DFT results

Ba₃Ti₂O₇ (barium titanium oxide) (space group I4/mmm) by HSE06 hybrid DFT => calculated least direct gap 3.42 eV, calculated band gap with spin-orbit coupling 3.36 eV
La₃GdW₆O₂₄ (lanthanum gadolinium tungsten oxide) (space group P1) by HSEsol => calculated least direct gap 5.41 eV, density 6.93 g/cm³, energy above competing phases 5 meV/atom
BeP₂ (beryllium phosphide) (space group C2/c) by HSE06 hybrid DFT => calculated least direct gap 1.66 eV
Nb₂O₅ (niobium oxide) (space group I4̄) by HSE06 hybrid DFT => calculated least direct gap 3.85 eV; vs experiment: Nb2O5 (orthorhombic, Pbam): band gap = 3.5 eV
BaAg16In16Se16S15 (space group P2) by HSEsol => calculated least direct gap 0.19 eV, density 5.47 g/cm³
Hf7O8N4 (space group P-1) by HSE06 hybrid DFT => calculated least direct gap 4.05 eV
RaBON (space group R3c) by HSE06 hybrid DFT => calculated least direct gap 3.53 eV
Cd₂Zn₂Te₃Se (space group C2) by HSE06+D3 => calculated least direct gap 1.86 eV, calculated band gap with spin-orbit coupling 1.62 eV, density 5.88 g/cm³, energy above competing phases 22 meV/atom
Lu2CrO6 (space group C2/c) by HSE06 hybrid DFT => calculated least direct gap 2.97 eV
Si4O7 (space group P32) by HSE06 hybrid DFT => calculated least direct gap 4.14 eV, density 2.63 g/cm³, energy above competing phases 103 meV/atom
Sr₆TiSi₅O₁₈ (space group C2) by HSE06 hybrid DFT => calculated least direct gap 6.19 eV
TlAuS₂ (thallium gold sulfide) (space group P42₁2) by HSE06 hybrid DFT => calculated least direct gap 1.31 eV, density 7.33 g/cm³
SrCaNF (space group Pmmn) by HSE06 hybrid DFT => calculated least direct gap 2.60 eV, calculated band gap with spin-orbit coupling 2.57 eV, density 3.64 g/cm³, energy above competing phases 3 meV/atom
Li₂YAlO₄ (lithium yttrium aluminum oxide) (space group I4̄2m) by HSE06 hybrid DFT => calculated least direct gap 7.11 eV, density 3.94 g/cm³, energy above competing phases 71 meV/atom
ordered Hg₀.₈Cd₀.₂S (space group P3m1) by HSE06 hybrid DFT => calculated least direct gap 0.66 eV
B₅AsP₄ (space group C222₁) by r²SCAN+rVV10 => calculated least direct gap 1.29 eV
MnAl₂SnN₄ (manganese aluminum tin nitride) (space group I4̄) by HSE06 hybrid DFT => calculated least direct gap 2.15 eV
CaPb₂MgTe₂O₁₂ (space group P3̄) by HSE06 hybrid DFT => calculated least direct gap 3.18 eV, calculated band gap with spin-orbit coupling 3.15 eV
marcasite-type OsTe₂ by rev-vdW-DF2 => calculated least direct gap 0.94 eV, calculated band gap with spin-orbit coupling 0.51 eV
Ra2PO2N2H (space group P212121) by HSE06 hybrid DFT => calculated least direct gap 4.51 eV
NaCoMnO4 (space group Pmmn) by HSE06 hybrid DFT => calculated least direct gap 3.45 eV
Ag₂AlBSe₄ (space group I4̄) by HSE06 hybrid DFT => calculated least direct gap 2.46 eV
BaSrCa₅Bi₂SiO₆ (space group Cm) by HSE06 hybrid DFT => calculated least direct gap 1.36 eV
LiAlSi₂N₄ (space group Pmn2₁) by HSE06 hybrid DFT => calculated least direct gap 5.67 eV
MgZnTeSe (space group P3m1) by HSE06 hybrid DFT => calculated least direct gap 2.23 eV, calculated band gap with spin-orbit coupling 1.92 eV, energy above competing phases 13 meV/atom
WSb₂O₆ (space group P2₁/c) by HSE06 hybrid DFT => calculated least direct gap 2.85 eV, calculated band gap with spin-orbit coupling 2.76 eV; vs experiment: WSb2O6 (P-1): band gap = 2.42 eV (nanostructure, UV-vis absorption edge of a suspension)
CsYAc₂Sb₂Te₂ (space group R3̄m) by HSE06 hybrid DFT => calculated least direct gap 1.55 eV, calculated band gap with spin-orbit coupling 0.45 eV
La2YMgSiN5 (space group P-1) by HSE06 hybrid DFT => calculated least direct gap 1.91 eV, calculated band gap with spin-orbit coupling 1.16 eV
CsTi₃O₆ (cesium titanium oxide) (space group Immm) by HSE06 hybrid DFT => calculated least direct gap 0.57 eV
Ca3B2N4 (space group I213) by HSE06 hybrid DFT => calculated least direct gap 3.38 eV, density 2.07 g/cm³, energy above competing phases 125 meV/atom; vs experiment: Ca3B2N4 (β, cubic, Im-3m): density = 2.511 g/cm³ (calculated from X-ray cell)
In2Se3 (space group P-3m1) by HSE06 hybrid DFT => calculated least direct gap 1.16 eV; vs experiment: In2Se3 (phase not stated): smallest direct gap = 1.42 eV (direct)
Pb₂MgTeO₆ (space group R3̄) by HSE06 hybrid DFT => calculated least direct gap 4.33 eV, calculated band gap with spin-orbit coupling 3.93 eV